compound; symmetry; system; theory; remark; result; experiment
AlReO5 (aluminum rhenium oxide); P-43m, #215; -; DFT (PBEsol); -; V/N 17 Å^3/atom; -
Ta3NbN4 (tantalum niobium nitride); P-6m2, #187; Li at infinite dilution; DFT (r2SCAN); -; "enthalpy of solution of Li substituting for Ta 0.65 eV; solution energy of Li on the Ta site at saturation 2.50 eV; volume change per Li atom substituting for Ta -2.6 Å3"; -
Hg17Te2; P-3m1; -; a learned potential, on slabs that it relaxed and DFT didn't; -; "mean surface energy γ of the equilibrium morphology (slabs relaxed by ML force field, not by DFT) 0.30 J/m^2; fractional contribution of the dominant facet family to the Wulff surface area, using MLFF-relaxed rather than DFT-relaxed slabs 53 %; flatness of the equilibrium crystal shape from slabs relaxed with a machine-learning potential rather than DFT 2.33; elongation of the equilibrium crystal shape from slabs relaxed with a machine-learned potential rather than DFT 1; sphericity of the equilibrium crystal shape from slabs relaxed with a machine-learning potential rather than DFT 0.81"; -
MgZnGaSbN4; Pc, #7; -; r2SCAN+rVV10; -; "ρ_calc 5.57 g/cm3; energy relative to competing phases 2 meV/atom; atomisation energy per atom 3.99 eV atom⁻¹"; -
LaHf2NbN4 (lanthanum hafnium niobium nitride); R-3m, #166; -; DFT (PBEsol); -; "weighted surface energy of the Wulff shape 1.37 J/m^2; area fraction of the dominant facet family in the Wulff shape 89 %; degree of flatness of the equilibrium particle shape 1.01; elongation of the equilibrium crystal shape 1; Wulff crystal sphericity 0.83; formation energy at a particle size of 5 nm -1.470 eV atom⁻¹"; -
1T'-TaTe2; C2/m; -; r2SCAN+D4; -; V/N 27 Å^3/atom; volume = 26.32 Å³/atom (diffraction)
CaCuN (calcium copper nitride); P4_2/mmc, #131; -; DFT (r2SCAN); -; "ρ_calc 4.30 g/cm3; energy relative to competing phases -62 meV/atom; atomisation energy per atom 4.25 eV atom⁻¹"; -
Hf6AgHg intermetallic; Pm-3, #200; -; r2SCAN+rVV10; -; magnetic moment 0.0 μB/atom; -
Ba2CaH6 (barium calcium hydride); P-6m2, #187; -; r2SCAN+rVV10; -; "ρ_calc 3.82 g/cm3; atomisation energy per atom 2.91 eV atom⁻¹"; -
Co3Ni8IrSb12; P-31m; -; DFT (r2SCAN); with spin-orbit coupling; energy relative to competing phases 51 meV/atom; -
Cs2Ge2SiO7; Pmn2_1, #31; -; r2SCAN+rVV10; -; formation energy -2.2 eV atom⁻¹; -
CsRbHf4Zr4N10; Pmma, #51; -; r2SCAN+rVV10; with most of the surface rearranged; "elongation of the equilibrium crystal shape 1.08; degree of flatness of the equilibrium particle shape 5.32; area fraction of the dominant facet family in the Wulff shape 74 %; weighted surface energy of the Wulff shape 0.66 J/m^2; formation energy at a particle size of 5 nm -1.559 eV atom⁻¹; Wulff crystal sphericity 0.59"; -
MnIrTe (manganese iridium telluride); F-43m, #216; -; DFT (r2SCAN); -; "ρ_calc 10.67 g/cm3; energy relative to competing phases 154 meV/atom; atomisation energy per atom 4.47 eV atom⁻¹; N(EF) 0.46 per eV per atom"; -
Si7C3O2N4; Cmc2_1, #36; -; hybrid DFT (HSE06); -; calculated band gap Eg 5.2 eV; -
Ag3BiRu2(SO4)6; C2, #5; -; r2SCAN+U; -; formation energy -1.3 eV atom⁻¹; -
Sr4Ga2O6Te; I4/mmm, #139; -; r2SCAN+rVV10; -; "shear modulus 58 GPa; Young's modulus 145 GPa"; -
Ag16MnAl7SiB7O32; P1, #1; -; DFT (r2SCAN); -; K0 147 GPa; -
Sr2Pd6Si; R-3m; (11-23) surface; DFT (r2SCAN); -; γ_surf 1.2 J/m^2; -
RbY12Ge10Te2; Cmmm; -; DFT (r2SCAN); -; magnetic moment 0.0 μB/atom; -
Pb2HfO6 (lead hafnium oxide); P2/c, #13; -; DFT (r2SCAN); -; K0 149 GPa; -
cubic Si3N4; -; B_Si defect; the study of a defect (r2SCAN, against HSE06's band edges, with one trapped carrier's self-interaction removed); -; ΔHf of the defect at EF = E_VBM + Eg/2 in its most favorable growth limit 3.92 eV; -
TaNCl2; C2/m, #12; -; hybrid DFT (HSE06); -; calculated band gap Eg 3.2 eV; -
SrHf(BO3)2; R-3, #148; -; DFT (r2SCAN); -; magnetic moment 0.0 μB/atom; -
Ba4HfN4; P-1; -; DFT (r2SCAN); -; formation energy -1.0 eV atom⁻¹; -
Fe4ZnGa intermetallic; C2/m, #12; -; DFT (r2SCAN); -; magnetic moment 1.6 μB/atom; -
Ti2ZnAl intermetallic; P4/mmm, #123; (102) face; DFT (PBEsol); -; workfunction 4.4 eV; -
PaV2Ge2C; P4/mmm, #123; -; DFT (r2SCAN); -; calculated band gap Eg 0.0 eV; -
La7YO12 (lanthanum yttrium oxide); C2/c, #15; (11-1) face; DFT (r2SCAN); -; Ead (intact H2, r2SCAN) -0.10 eV; -
Sr4Sb2S; I-42d, #122; (100) face, slab: large; the study of adsorption in HSE06 (starting from r2SCAN+rVV10's structures); at this coverage; Ead of H using HSE06 0.52 eV; -
GdAgHg22Cd8S32; P-42m, #111; -; r2SCAN+rVV10; -; "shear modulus 13 GPa; Young's modulus 36 GPa"; -
Li2ZnSi (lithium zinc silicide); P6_3/mmc, #194; -; DFT (r2SCAN); -; V/N 16 Å^3/atom; Li2ZnSi (P-3m1): volume = 16.06 Å³/atom (diffraction)
NiTiTeO6; P-31c, #163; -; r2SCAN+U; -; "maximum local magnetic moment 1.76 Bohr magnetons; magnetisation μ0M 0.00 T; ferromagnetic stabilization energy relative to the lowest competing magnetic order -4 meV per magnetic atom"; -